Simulation summary

r2SCAN predicts that trigonal barium strontium oxide BaSr2O3 (space group P-3m1, #164) has a ΔE_f of -2.88 eV per atom.
r²SCAN+rVV10 gives monoclinic Sr3Se2S (space group Cc, #9) a phononic thermal conductivity κ_ph parallel to the crystallographic a axis at 300 K from the BTE at the r2SCAN level of 2.46 W m-1 K-1, a lattice contribution to the thermal conductivity along b at 300 K (Boltzmann transport, r2SCAN meta-GGA) of 2.24 W m-1 K-1, a c-axis lattice thermal conductivity at 300 K from the Boltzmann transport equation with r2SCAN of 2.54 W m-1 K-1, a r2SCAN BTE mean free path Λ_50 at 50% thermal conductivity accumulation at 300 K of 10.6 nm, an isotopically pure average lattice thermal conductivity at 300 K (r2SCAN, BTE) of 2.43 W m-1 K-1 and a proportion of heat-carrying phonon scattering due to four-phonon interactions in an r2SCAN BTE calculation at 300 K of 9.2 %.
HSE06 gives hausmannite (Mn3O4) a highest zone-centre vibrational wavenumber from HSE06, excluding the LO shift of 675 cm^-1, an integrated molar absorption coefficient of the strongest IR line at the HSE06 level of 2536 km/mol per formula unit, a volume-normalized sum of all IR mode intensities calculated with HSE06 of 61.52 km/mol per Å³, a HSE06 intensity of the strongest IR band as a share of the total IR intensity of 52 % and a strongest IR-active phonon frequency from the HSE06 hybrid functional of 488 cm^-1. When Mn3O4 (I41/amd) is measured, the highest zone-centre phonon is 660 cm⁻¹ (tetragonal spinel, single crystal, 300 K, Raman scattering).
optB86b-vdW predicts that Bi3AsTe6 (space group R3m) has a theoretical density of 7.41 g/cc and an E_hull (compound itself excluded from the hull) of 14 meV atom⁻¹.
r2SCAN gives the (001) surface of Ag8Cd (space group I4/mmm) a specific surface energy of 0.99 J/m2.
r2SCAN gives Nd3AlGe3 (space group Imm2) a K_0 of 77 GPa.
harmonic phonons in HSE06 (as a correction to r²SCAN's) predicts that monoclinic lithium titanium oxide Li2TiO3 (space group C2/m, #12) (element: Ti) has a lowest HSE06 optical phonon frequency at Γ (negative if imaginary) of 74 cm^-1, a highest Γ-point phonon frequency without LO-TO splitting (HSE06) of 692 cm^-1, a minimum phonon frequency over cell-doubling q-points from HSE06 (negative values denote imaginary frequencies) of 79 cm^-1, a HSE06 most negative phonon frequency (0 if no imaginary modes) of 0 cm^-1, a HSE06 maximum phonon frequency ω_max of 777 cm^-1 and an average vibrational frequency calculated with the HSE06 hybrid functional of 387 cm^-1.
Boltzmann equation in r²SCAN, with Te's mass set to 55.5 gives tetragonal Cu3SbTe4 (space group I-42m, #121) (temperature: 300, mass of: Te, mass: 55.5) a r²SCAN BTE mode-averaged phonon linewidth normalized by frequency at 300 K with mass substitution on one element of 2.77 %, a wave-like tunneling fraction of the lattice thermal conductivity at 300 K from the Boltzmann transport equation in r2SCAN with the mass of one element altered of 1.73 %, a Γ_4ph/Γ_total of heat-carrying phonons at 300 K (r2SCAN, BTE, mass of one element changed) of 17.6 % and a Λ_50 at 300 K (phonon BTE, r2SCAN, mass of one element changed) of 131.5 nm.
G0W0 from r²SCAN predicts that SrSbO2Cl (space group Cmcm) (remark: or more) has a m_h* (G0W0, heaviest direction) of 50 m0.
r²SCAN+U, with HSE06's ε∞ gives monoclinic Mn2O4B (space group P21/c, #14) a maximum zone-center phonon frequency with LO-TO splitting of 1406 cm^-1 and a 1/ε_∞ − 1/ε_0 of 0.153.
Boltzmann equation in r²SCAN gives LaGa2H2 (space group P-3m1) (remark: without scattering by electrons; metallic, and in good metals electrons carry most of the heat; the lattice part leaves out scattering by electrons, so may be too high) a max-to-min anisotropy ratio of the phonon thermal conductivity at 300 K from r²SCAN BTE calculations of 1.73, a minimum over directions of the lattice thermal conductivity κ_l at 300 K from r2SCAN Boltzmann transport of 3.88 W m-1 K-1, a κ_l,avg (300 K, phonon BTE, r2SCAN) of 5.76 W m-1 K-1 and a mean phonon thermal conductivity κ_ph at 300 K and 20 nm grain size calculated with the r2SCAN functional of 2.38 W m-1 K-1.
r2SCAN gives the (331) facet of cubic platinum germanide PtGe2 (space group Fm-3m, #225) an electron work function of 4.66 eV.